DFT results

crystal, space group, system, measured, functional, remark, result
Mg3CdO4, Pm-3m, -1% biaxial strain in the (001) plane, -, r2SCAN, -, energy difference ΔE with respect to the unstrained lattice 2.295 meV per atom; mean biaxial stress (tension positive) -3.172 GPa
2H-InAs, -, -, InAs (F-43m): volume = 27.79 Å³/atom (diffraction), PBE+D3(BJ), -, volume per atom 28.6 A^3/atom
Ga4N3P, "P-6m2, #187", -, -, PET-OMat-S+D3(BJ) (machine-learned potential), -, heat of formation 0.31 eV atom⁻¹
TlBr, "Pm-3m, #221", at the lattice parameters of TlCl, "unstrained TlBr (CsCl type, Pm-3m): band gap = 2.68 eV (indirect)", HSE06@PBE, -, calculated VBM–CBM gap 1.78 eV
GeSiO4, P63, at 12 GPa, -, PBE, -, hole effective mass m_h* harmonically averaged over directions 1.924 mₑ
W2TaN3, "P-6m2, #187", -, -, rSCAN, -, volume per atom 10.4 A^3/atom
WMoSe4, -, "2D sheet, under an in-plane biaxial strain of -2.4%", -, HSE06@PBE, "doubtful: the step to a band edge, which was taken from another method's bands, may not hold here", calculated lowest direct bandgap 2.006 eV
Co3Ir, "P4/mmm, #123", at the lattice parameters of Co3Cu, -, LDA, -, calculated VBM–CBM gap 0.00 eV